crystal & space group & system & functional & remark & volume per atom [Å^3/atom] & measured \\
\hline
Ag$_{3}$Ga$_{5}$ & Amm2 & - & DFT-PBEsol & - & 16.9 & - \\
ε-TaN & P$\bar{6}$2m & - & DFT-PBEsol & - & 11.2 & volume 11.34 Å³/atom (diffraction) \\
Mn2Fe3PdNi4 & P4mm & +0.5% uniaxial strain along [110] & DFT-PBE & - & 12.3 & - \\
PbZnTe$_{2}$ & R$\bar{3}$m & under 3 GPa pressure & PET-OMat-S (machine-learned potential) & - & 27.7 & - \\
GaAl$_{2}$PAs$_{2}$ & Cm & (001) plane strained biaxially by -2.25% & DFT-PBEsol & - & 21.4 & - \\
RuCo2NiSi8 & P4/mmm & - & GFN1-xTB (tight binding) & doubtful: it relaxed to a cell whose proportions differ from the given one's by over 8% & 14.7 & - \\
In$_{4}$Se$_{3}$S & P3m1 & (0001) plane strained biaxially by +2% & MACE-MPA-0+D3(BJ) (machine-learned potential) & - & 30.3 & - \\
Mn$_{2}$AsCl & P4mm & (001) plane strained biaxially by +2.4% & rev-vdW-DF2 & - & 20.6 & - \\